Calculations on Ba2ZnCoO4 (Pmma, No. 51) with r2SCAN+U yield a calculated energy band gap of 2.50 eV.
Experiment gives ZnAl2Se4 (I-4) a band gap of 3.52 eV (13 K, optical energy gap). With r2SCAN, we obtain for ZnAl2Se4 (C2/m, No. 12) a calculated energy band gap of 1.26 eV.
Calculations on WN2 (P42nm, No. 102) (spin-restricted) with r2SCAN yield a calculated energy band gap of 0.55 eV.
Experiment gives MgSiO3 (enstatite, Pbca) a band gap of 8.8 eV (300 K, normal-incidence specular reflectance). Calculations on ilmenite-type MgSiO3 with HSE06 yield a calculated energy band gap of 8.17 eV.
With r2SCAN, we obtain for Ca2TiF6 (P-3m1, No. 164) a calculated energy band gap of 1.76 eV.
Calculations on Rb6PbMgSc4S12 (P-1, No. 2) (start: r²SCAN) with GW (G₀W₀@r2SCAN) yield a calculated energy band gap of 1.85 eV.
With r2SCAN+rVV10, we obtain for Cr4Pd (I4/mmm, No. 139) a calculated energy band gap of 0.00 eV.
With HSE06, we obtain for MgZn2GaN3 (R3m, No. 160) a calculated energy band gap of 1.44 eV.
Calculations on Ca3Sc2Si3O12 garnet with DD-r2SCANH yield a calculated energy band gap of 7.64 eV.
Calculations on AgPF6 (Fm-3m, No. 225) with HSE06 yield a calculated energy band gap of 5.47 eV.
Calculations on TlCd5O(OH)6F5 (Pm, No. 6) with GW (G₀W₀@HSE06) yield a calculated energy band gap of 3.81 eV.
With HSE06, we obtain for Pb2RhOsO6 (C2/m, No. 12) a calculated energy band gap of 0.70 eV.